DFT results

Within DFT-PBEsol, BeCd3S4 (No. 215) is found to have a calculated VBM–CBM gap of 1.68 eV.
Within PET-OMAD-S+D3(BJ) (machine-learned potential), CsKNa2Te2 (No. 99) is found to have a cell volume per atom of 34.3 Å^3/atom.
Within DFT-PBEsol, InMg2Nb (No. 123) is found to have a cell volume per atom of 19.2 Å^3/atom.
rhombohedral antimony (No. 166) (+1% (11-20) biaxial strain) was studied in DFT (LDA), where its wavenumber of the lowest-lying optical phonon at the Brillouin zone centre (negative if imaginary) equals 101.3 cm^-1.
Within DFT (LDA), Al2CuNb (No. 123) is found to have a ΔEf of -0.36 eV per atom.
Within PET-OMAD-S (machine-learned potential), Al5As2BiP2 (No. 160) (-1.5% equibiaxial strain in (0001), other strain components zero) is found to have a wavenumber of the lowest-lying optical phonon at the Brillouin zone centre (negative if imaginary) of 34.52 cm^-1.
OPb5Sb2Te (No. 123) was studied in SevenNet-0 (machine-learned potential), where its cell volume per atom equals 31.0 Å^3/atom.
CGeSi2 (No. 42) (under uniaxial strain of -2.4% in the [001] direction) was studied in DFT-r2SCAN, where its cell volume per atom equals 16.2 Å^3/atom.
Within r2SCAN+D3(BJ), GeSiTi2Zr2 (No. 74) is found to have a DOS near EF (about ±0.4 eV) of 0.764 states/eV per atom and an alloy formation enthalpy from the P4/nmm parent compounds ZrTiSi and ZrTiGe of 0.456 meV/atom.
Within r2SCAN+SOC, Co2Mg2Y (No. 139) is found to have a DOS near EF (about ±0.2 eV) of 0.838 states/eV per atom, a largest atomic spin magnetic moment of 1.632 μ_B and a highest atom-resolved orbital moment mL in absolute value of 0.102 μ_B.
Within r2SCAN+rVV10, F6InSbV (No. 143) is found to have an a-axis lattice constant of 5.843 Å, a c-axis lattice parameter of 4.891 Å, a volumetric mass density of 4.610 g/cm^3, a mean distance to the closest neighbouring atom of 2.079 Å, a shortest V nearest-neighbour distance of 2.033 Å and a maximum first-shell bond length around vanadium of 2.135 Å.
Within HISS, WC-type molybdenum phosphide is found to have a cell volume per atom of 13.9 Å^3/atom. Experiment gives it a volume of 14.35 Å³/atom (diffraction).